First-principles data

[SevenNet-0 (machine-learned potential)] monoclinic CoCu (space group P2/m): formation energy per atom = 0.14 eV per atom
[PET-MAD-S 1.6 (machine-learned potential)] cubic Ca4TeSe3 (space group Pm-3m): formation energy per atom = -2.20 eV per atom
[r2SCAN+rVV10] monoclinic TaWMo2S8 (space group Cm), sheet, thickness 1 layer (remark: doubtful: it includes the strain energy of another functional's geometry): formation energy per atom = -1.01 eV per atom
[DFT-PBE] tetragonal LaTiO3 (space group I4/mcm): formation energy per atom = -3.19 eV per atom
[DFT (LDA)] orthorhombic PdSeS (space group Pca21) (remark: doubtful: it includes the strain energy of another functional's geometry): formation energy per atom = -0.34 eV per atom
[MACE-MPA-0 (machine-learned potential)] rhombohedral ZnGeSn2O6 (space group R3): formation energy per atom = -1.51 eV per atom
[rev-vdW-DF2] monoclinic PtNiSiGe (space group P21) (remark: doubtful: it includes the strain energy of another functional's geometry): formation energy per atom = -0.45 eV per atom
[DFT-PBE] monoclinic ZrTiO4 (space group C2/m) (remark: doubtful: it includes the strain energy of another functional's geometry): formation energy per atom = -3.21 eV per atom; vs experimental value: ZrTiO4 (alloy, Pbcn): formation enthalpy = -3.497 eV/atom (298 K, oxide-melt solution calorimetry)
[DFT (LDA)] TiCrSb2 (space group P-3m1) (remark: doubtful: it includes the strain energy of another functional's geometry): formation energy per atom = -0.14 eV per atom
[LAK] β-Si3N4 (space group P63/m) (remark: doubtful: it includes the strain energy of another functional's geometry): formation energy per atom = -1.28 eV per atom; vs experimental value: formation enthalpy = -828 kJ/mol (powder, 298.15 K, fluorine combustion calorimetry)
[DFT (LDA)] orthorhombic BaSrZr2O6 (space group Imm2) (remark: doubtful: it includes the strain energy of another functional's geometry): formation energy per atom = -3.67 eV per atom
[DFT-PBEsol] orthorhombic CoNiSi2 (space group Pmn21) (remark: doubtful: it includes the strain energy of another functional's geometry): formation energy per atom = -0.60 eV per atom